{"formula": "amorphous In-Zn-O with In:Zn = 5:1", "case": "In atom (bonded to 6 O; 3.97 Å from the defect) at interstitial H (charge -1; as H on metal; nearest metals In at 1.9 Å, In at 2.0 Å, In at 2.7 Å, In at 2.9 Å and In at 3.4 Å)", "xc": "LAK on r2SCAN geometries", "remark": "such values missed their lab check, which had only other elements; a learned potential made the glass; usually not the lowest form at this charge; includes a lasting rearrangement of the glass", "C_Q(¹¹⁵In) [MHz]": -113}
{"formula": "monoclinic hafnium dioxide", "case": "Cr_Hf, charge -1, spin 3/2, about C1 symmetry, nucleus: O with 1 Cr at 1.94 Å and 2 Hf at 2.04 to 2.05 Å, 1.94 Å from the atom with the most spin", "xc": "HSE06", "¹⁷O Fermi contact term [MHz]": 2.56, "¹⁷O axial hyperfine parameter b with A∥ = a + 2b [MHz]": 2.07, "¹⁷O C_Q [MHz]": -1.98, "electric field gradient asymmetry parameter": 0.84, "Voronoi atomic spin population ρ [electrons]": 0.006, "PAW-sphere s spin population of the atom [electrons]": -0.001}
{"formula": "α-Al₂O₃(0001) (hydroxylated, 15.3 μ-OH/nm²)", "case": "ordered monolayer of the aminosilane C22H49NSi (O-H* + R-SiMe2(NMe2) → O-SiMe2R* + HNMe2, R = octadecyl), coverage 2.04 molecules nm⁻², 2 per surface cell", "xc": "BEEF-vdW on rev-vdW-DF2 geometries", "remark": "this kind of calculation missed its lab check; such changes were mostly too negative", "coating-induced vacuum level shift without band bending [eV]": 0.37}
{"formula": "gas-phase EI fragmentation TeO₂Br₂ + e⁻ → [TeOBr₂]⁺ + O + 2e⁻", "xc": "r2SCAN-D4//ωB97X-D3(BJ)", "remark": "not checked against measurements", "E_th (thermochemical, 0 K) [eV]": 12.09}
{"formula": "BaRh2P2", "sg": "I4/mmm", "xc": "r²SCAN", "unit cell dimension a [Å]": 3.943, "unit-cell edge length c [Å]": 12.768, "observed": "a = 3.939, c = 12.576 Å (ThCr2Si2-type tetragonal, ceramic, 300 K, powder XRD)"}
{"formula": "gaseous SiCl(NH3)", "case": "name: amminechlorosilicon", "xc": "ωB97M-V//ωB97X-D3(BJ)", "Si 3p component of the MO emptied upon vertical ionization [%]": 87, "Cl 3p component of the MO emptied upon vertical ionization [%]": 9, "hole-orbital RMS radius (vertical ionisation) [Å]": 1.8}
{"formula": "cobalt metal", "sg": "P6₃/mmc", "case": "randomly located nitrogen interstitial defects (N_i), c = 6.2/100 per lattice site, FM starting guess", "xc": "PBEsol", "volumetric mass density [g/cm³]": 9.26, "ΔV/V_0 vs. the defect-free crystal with equal site count (uncertainty ≥ 0.5 percentage points) [%]": 3.8}
{"formula": "bare TiN(100)", "case": "reaction MoO2Cl2 → MoO2Cl* + Cl* at a full inhibitor layer of hexafluoroacetylacetone (enol) (bound by Hhfac → C5HO2F6* + ½ H2; 2.8 per nm²), 1.78 nm² cell", "xc": "r2SCAN+rVV10", "remark": "an unconfirmed saddle", "reacting Mo-Cl distance at the transition state [Å]": 4.14, "reacting Cl-Ti distance at the transition state [Å]": 2.29}
{"formula": "non-crystalline InGaZnO₄ formed by cooling at 3 kelvin per picosecond", "case": "O atom (bonded to 3 Ga; 3.99 Å from the defect) at interstitial H (charge +1; as a hydroxyl; nearest metals Ga at 2.5 Å, Ga at 2.6 Å, In at 2.6 Å, In at 2.7 Å and In at 2.7 Å)", "xc": "LAK on r2SCAN geometries", "remark": "such values missed their lab check; a learned potential made the glass", "¹⁷O quadrupole coupling C_Q (eQV_zz/h) [MHz]": 4.93}
{"formula": "F/SiO₂(101) (α-cristobalite, F coverage 4.9 nm⁻²)", "case": "recoil ejection of F from the surface, kick 25° from the outward normal at a random open azimuth to the F atom, which has 1 F-Si bond to the surface and is outermost, 1.63 nm² cell at 0 K, one trajectory after a recoil of 8.116 eV", "xc": "r2SCAN molecular dynamics", "magnetisation integrated within the F's atomic spheres at t = 7.41 fs [Bohr magnetons]": 0.00, "magnetisation integrated within the F's atomic spheres at t = 15.56 fs [Bohr magnetons]": 0.00, "magnetisation integrated within the F's atomic spheres at t = 26.57 fs [Bohr magnetons]": 0.49, "magnetisation integrated within the F's atomic spheres at t = 43.82 fs [Bohr magnetons]": 0.62, "magnetisation integrated within the F's atomic spheres at t = 61.56 fs [Bohr magnetons]": 0.62}
{"formula": "gas-phase reaction WF6(OH2) → WF6 + H2O", "xc": "r2SCAN-D4//PBE0-D3(BJ)", "remark": "this method missed its lab check; a ligand is only loosely held", "BDE_298 [kJ mol⁻¹]": 3.7}
{"formula": "V_O in TaN(001)/a-Al₂O₃/TaN(001) with 4.8×10¹⁴ cm⁻² extra O", "case": "distance to the outermost electrode plane 4.1 Å, interface 1, in am-Al₂O₃, coordination 3 Al, sheet density 8.0×10¹³ cm⁻²", "xc": "r²SCAN", "remark": "one site in one model; includes a wider rearrangement of the stack; only its sign was checked against measurements", "electron Schottky barrier shift (positive if the effective work function rises) [eV]": -0.04}
{"formula": "vapor-phase conversion of BBr₃ and Zn(C₂H₅)₂ into BBr₂CH₂CH₃ and Zn(C₂H₅)Br by exchange of ligands", "xc": "r2SCAN-D4//ωB97X-D3(BJ)", "remark": "not checked against measurements", "activation enthalpy at 298 K relative to the separated reactants on the singlet surface [kJ mol⁻¹]": 2.5}
{"formula": "the reaction TaCp(NH)(CO)2* → TaCp(NH)(CO)* + CO* on N-terminated ε-TaN(10-11)", "xc": "optB88-vdW//rev-vdW-DF2", "remark": "this method puts whole depositions too far uphill", "energy of reaction with all species adsorbed separately [eV]": -0.12}
{"formula": "calcium disilicide", "sg": "R3̄m", "case": "Siᵢ", "xc": "r²SCAN", "remark": "another form may be the real one", "defect relaxation volume (192-site supercell) [Å³]": 10.6, "separation between the defect atom and its nearest Si neighbour [Å]": 2.44, "QTAIM charge of the Si defect atom [e]": -0.46}
{"formula": "titanium diboride", "sg": "P6/mmm", "case": "Ni_B, chemical-potential range limited by precipitation of the pure elements or by vacancies forming spontaneously, without other compounds as competing phases", "xc": "optB86b-vdW on r2SCAN geometries", "remark": "not checked against measurements; may not be converged with the cell's size", "Ni impurity formation energy in the Ti-rich limit, referenced to bulk Ni [eV]": 1.36, "Ni impurity formation energy in the B-rich limit, referenced to bulk Ni [eV]": 3.01}
{"formula": "reaction of MoCl₄ with SiH₄ to form Mo(SiH₃)Cl₃ and HCl in the gas phase", "xc": "CCSD(T)//ωB97X-D3(BJ)", "remark": "not checked against measurements", "H(products) − H(reactants) at 298 K [kJ mol⁻¹]": 72.1}
{"formula": "gas-phase dissociation InMe2F → InMe2 + F", "xc": "B2GP-PLYP-D3(BJ)//ωB97X-D3(BJ)", "remark": "not checked against measurements", "BDE at 0 K [eV]": 5.19}
{"formula": "amorphous In-Ga-O with In:Ga = 1:1", "case": "Ga atom (bonded to 4 O; 3.78 Å from the defect) at an O vacancy (charge 0; the missing O was bonded to 1 In and 2 Ga; nearest metals Ga at 1.5 Å, Ga at 1.6 Å, In at 2.3 Å, In at 3.5 Å and Ga at 3.6 Å)", "xc": "LAK on r2SCAN geometries", "remark": "such values missed their lab check; a learned potential made the glass; includes a lasting rearrangement of the glass", "⁷¹Ga NMR quadrupolar coupling parameter C_Q [MHz]": 25.1}
{"formula": "monoclinic ZrO2", "sg": "P21/c", "case": "Te on O's site, charge 0, on the O site with 3 Zr at 2.05 to 2.16 Å, atom: O with 4 Zr at 2.05 to 2.28 Å, 4.4 Å from the defect", "xc": "HSE06 ΔSCF on r2SCAN geometries", "remark": "such values missed their lab check", "O 1s core-level shift relative to the same site in the perfect crystal [eV]": 0.37, "O 1s core-level shift with respect to the site-averaged pristine bulk value [eV]": 0.62}
{"formula": "W substituting for one Al atom at a depth of 2.1 Å in Al/Ni-terminated NiAl(110)", "xc": "r2SCAN+rVV10 on rescaled rev-vdW-DF2 geometries", "remark": "the same calculation in rev-vdW-DF2 missed its lab check on pure metals", "substitution energy E_sub (W on the Al site, elemental solid reference states) [eV]": 2.16, "E_segr from a like site at 4.2 Å depth to this site (negative if exothermic) [eV]": -0.44}
{"formula": "gas-phase ion-pair formation e⁻ + AlH2Ph → AlHPh⁺ + H⁻ + e⁻", "xc": "ωB97M-V//ωB97X-D3(BJ)", "remark": "not checked against measurements", "E_th (thermochemical, 0 K) [eV]": 9.27}
{"formula": "bare Mo(110)", "case": "reaction SiH2(NEt2)2 → SiH(NEt2)2* + H* (SiH2(NEt2)2 = bis(diethylamino)silane) at a full inhibitor layer of butanethiol (bound by BuSH → C4H9S* + ½ H2; 5.9 per nm²), 1.54 nm² cell, gas at 10 Pa", "xc": "transition-state theory on r2SCAN+rVV10", "remark": "not checked against measurements; a surface atom is drawn up, over an unknown barrier; from a constrained structure, not a true saddle; the final products' energy is unknown; with estimated vibrations", "log10 of the site-normalized net reaction rate in s⁻¹ at 150 °C, with competing channels neglected": -74.6, "log10 of the site-normalized net reaction rate in s⁻¹ at 250 °C, with competing channels neglected": -60.9, "log10 of the site-normalized net reaction rate in s⁻¹ at 350 °C, with competing channels neglected": -51.6}
{"formula": "anatase TiO₂ supercell of 8 formula units containing 1 substitutional Mg (Ti site) and 1 interstitial Mg", "case": "most stable of the configurations tested, unstressed P1 structure, axes as in ideal anatase with a ≤ b, single-domain constant-strain values at 0 K", "xc": "r2SCAN+rVV10 with PBEsol's Born charges and ε∞", "remark": "this method missed its lab check; the cell is polar, so this may be a frozen ferroelectric's response", "lowest principal static dielectric constant": 20.9, "middle eigenvalue of the static dielectric tensor": 37.6, "largest principal static dielectric constant": 60.0}
{"formula": "pristine Pt(111)", "case": "reaction Hf(MeCp)2Me2 → Hf(MeCp)Me2* + MeCp* (Hf(MeCp)2Me2 = dimethylbis(methylcyclopentadienyl)hafnium), 1.07 nm² slab cell, gas phase at 10 Pa", "xc": "transition-state theory on optB88-vdW//r2SCAN+rVV10", "remark": "r2SCAN+rVV10 missed its lab check on sticking probabilities; a higher saddle may lie on the way; a lower, reacted state exists; crowded by its periodic images; its electronic state is in doubt; the saddle may be that of another motion", "log10 of the site-normalized net reaction rate in s⁻¹ at 150 °C, with competing channels neglected": 4.1, "log10 of the site-normalized net reaction rate in s⁻¹ at 250 °C, with competing channels neglected": 4.1, "log10 of the site-normalized net reaction rate in s⁻¹ at 350 °C, with competing channels neglected": 4.0, "log10 of the site-normalized net reaction rate in s⁻¹ at 450 °C, with competing channels neglected": 4.0}
{"formula": "elementary step cyclo[CH(CH₃)CH₂CH₂CH₂CH₂]* → cyclo[C(CH₃)CH₂CH₂CH₂CH₂]* + H* on the Ru(0001) surface", "xc": "optB88-vdW//rev-vdW-DF2", "remark": "the same calculation in rev-vdW-DF2 missed its lab check", "forward activation barrier from the adsorbed reactant [eV]": 0.92, "E_a,app (from the gas-phase reactant) [eV]": 0.07}
{"formula": "electron-impact ion-pair formation from gas-phase SbCl₅ giving SbCl₄⁺ and Cl⁻", "xc": "B2GP-PLYP-D3(BJ)//ωB97X-D3(BJ)", "remark": "not checked against measurements", "E_th (thermochemical, 0 K) [eV]": 7.03}
{"formula": "Si–Si bond rupture in aqueous medium with HF as the etching species (silicon represented by the cluster Si(SiH₃)₂F–SiH₃)", "case": "explicit solvation by 3 further H2O, 1 mol dm⁻³ etchant, by an associative mechanism", "xc": "ωB97M-V/SMD//B3LYP-D4", "remark": "this method missed its lab check", "ΔE_elec of the reactant complex vs. separated reactants [kJ mol⁻¹]": -28.6, "E_el(TS1) − E_el(separated reactants) for Si–F bond formation with H transfer [kJ mol⁻¹]": -22.3, "relative electronic energy of the adduct intermediate (separated reactants set to zero) [kJ mol⁻¹]": -22.1, "electronic energy of the post-reactive complex measured from the reactants at infinite separation [kJ mol⁻¹]": -120.7}
{"formula": "O in place of one Rh atom 5.2 Å below the Rh(110) surface", "case": "O relaxes off the site", "xc": "rev-vdW-DF2", "remark": "this method missed its lab check on pure metals", "substitution energy of O for Rh (O referenced to gas-phase H₂O minus H₂, Rh to solid Rh) [eV]": 3.48}
{"formula": "O atom adsorbed on the surface of a freestanding 1T-ZrS₂ monolayer", "xc": "HSE06", "remark": "the same atoms are lower as another defect; such sites, shapes and spins missed their lab check", "total spin magnetization for charge state -2 [Bohr magnetons]": 0.0, "shortest O–Zr interatomic distance at charge -2 [Å]": 1.75, "out-of-plane height of O above the monolayer's outer atomic plane in the -2 charge state [Å]": 1.36, "net atomic charge of O from Bader analysis, charge state -2 [e]": -1.01}
{"formula": "gas-phase ion-pair formation e⁻ + InMe2(NC4H8) → InMe2⁻ + NC4H8⁺ (rearranged) + e⁻", "case": "ligand: pyrrolidino", "xc": "r2SCAN-D4//ωB97X-D3(BJ)", "remark": "not checked against measurements", "E_th (thermochemical, 0 K) [eV]": 6.59}
{"formula": "4H-carborundum", "case": "Ta_Si, k configuration on the Si sublattice, M(q = +1) = 0 μ_B, M(q = 0) = 1 μ_B", "xc": "r²SCAN", "configuration coordinate displacement ΔQ for the +1/0 transition [amu^½ Å]": 1.60, "maximum ionic displacement between the +1 and 0 charge states [Å]": 0.11}